Computed values

Calculations on monoclinic hafnium fluoride [P2/c] with PBE+D3(BJ) (remark: without LO-TO splitting) yield an ω_max(Γ) of 557 cm⁻¹.

Calculations on rhombohedral GaAlSe₃ [R-3] with DFT-PBEsol (remark: without LO-TO splitting) yield an ω_max(Γ) of 312 cm⁻¹.

Experiment gives unstrained GaN (F-43m) a highest zone-centre phonon of 552 cm⁻¹. With PBE+D3(BJ)-ATM, we obtain for zinc-blende GaN [F-43m] (+1.2% biaxial strain in the (001) plane) (remark: without LO-TO splitting) an ω_max(Γ) of 524 cm⁻¹.

With MACE-MPA-0 (machine-learned potential), we obtain for LaRu4P12 [Im-3] (remark: without LO-TO splitting) an ω_max(Γ) of 410 cm⁻¹.

Calculations on hexagonal indium metal [P6/mmm] with DFT-PBEsol (remark: without LO-TO splitting) yield an ω_max(Γ) of 106 cm⁻¹.

Calculations on a 2D form of germanium monophosphide (+2.25% biaxial strain in its plane) with PET-OMAD-S (machine-learned potential) (remark: without LO-TO splitting) yield an ω_max(Γ) of 360 cm⁻¹.

Calculations on orthorhombic InGa₂Al₂Sb₅ [Imm2] with MACE-MPA-0 (machine-learned potential) (remark: without LO-TO splitting) yield an ω_max(Γ) of 288 cm⁻¹.

Experiment gives GeSe (gamma, hexagonal layered, P63mc) a highest zone-centre phonon of 269 cm⁻¹ (Raman spectroscopy). With DFT (LDA), we obtain for rhombohedral germanium(II) selenide [R3m] (remark: without LO-TO splitting) an ω_max(Γ) of 125 cm⁻¹.

Calculations on CdZn7S8 [P3m1] (+5.4% shear strain between [0001] and [1-100]) with DFT-PBE (remark: without LO-TO splitting) yield an ω_max(Γ) of 329 cm⁻¹.

With DFT-PBE, we obtain for cubic NbRuSb [F-43m] (on the lattice of NbCoSb) (remark: without LO-TO splitting) an ω_max(Γ) of 272 cm⁻¹.

With DFT-PBEsol, we obtain for trigonal ordered Sc₀.₅Ga₀.₅N [P3m1] (remark: without LO-TO splitting) an ω_max(Γ) of 618 cm⁻¹.

Calculations on tetragonal La₂ScAlO₆ [P4/mmm] with DFT-PBEsol (remark: without LO-TO splitting) yield an ω_max(Γ) of 747 cm⁻¹.

Calculations on CuZrO3 [R3] with SevenNet-0 (machine-learned potential) (remark: not the ground state; without LO-TO splitting) yield an ω_max(Γ) of 605 cm⁻¹.

With DFT-PBE, we obtain for trigonal Sn₃Bi₂ [P-3m1] (on the lattice of Pb3Bi2) (remark: without LO-TO splitting) an ω_max(Γ) of 90 cm⁻¹.

Calculations on InPS4 [I-4] (+1.5% biaxial strain in the (100) plane) with DFT (r2SCAN) (remark: without LO-TO splitting) yield an ω_max(Γ) of 545 cm⁻¹.

Calculations on rhombohedral Sc₂YAlO₆ [R3] with SevenNet-l3i5 (machine-learned potential) (remark: without LO-TO splitting) yield an ω_max(Γ) of 653 cm⁻¹.

With DFT-PBEsol, we obtain for orthorhombic K₂AuAs [Cmcm] (+2% biaxial strain in the (001) plane) (remark: without LO-TO splitting) an ω_max(Γ) of 211 cm⁻¹.

With DFT-PBEsol, we obtain for MgCd2SeTe2 [Cm] (+1.5% uniaxial strain along [010]) (remark: without LO-TO splitting) an ω_max(Γ) of 277 cm⁻¹.

In the lab, unstrained PtO2 (α, P-3m1) shows a highest zone-centre phonon of 560 cm⁻¹ (Eg, highest of Raman-active modes only, Raman scattering). With DFT (r2SCAN), we obtain for beta-PtO2 [Pnnm] (+2.4% biaxial strain in the (001) plane) (remark: without LO-TO splitting) an ω_max(Γ) of 670 cm⁻¹.

As measured, LiBr (Fm-3m) has a highest zone-centre phonon of 170 cm⁻¹ (film, far-infrared transmission). Calculations on hexagonal lithium bromide [P6₃/mmc] with DFT-PBE (remark: doubtful; without LO-TO splitting) yield an ω_max(Γ) of 384 cm⁻¹.

With MACE-MPA-0 (machine-learned potential), we obtain for W2HfCN2 [I4/mmm] (remark: without LO-TO splitting) an ω_max(Γ) of 525 cm⁻¹.

Experimentally, SnO2 (rutile, P42/mnm) has a highest zone-centre phonon of 776 cm⁻¹ (single crystal, B2g, Raman). With DFT-PBEsol, we obtain for trigonal tin(IV) oxide [P3₂21] (remark: without LO-TO splitting) an ω_max(Γ) of 752 cm⁻¹.

Calculations on a sheet of BiSbSTe2 with MACE-MPA-0 (machine-learned potential) (remark: without LO-TO splitting) yield an ω_max(Γ) of 221 cm⁻¹.

Calculations on a 2D form of tin(II) oxide with DFT-PBE (remark: without LO-TO splitting) yield an ω_max(Γ) of 508 cm⁻¹.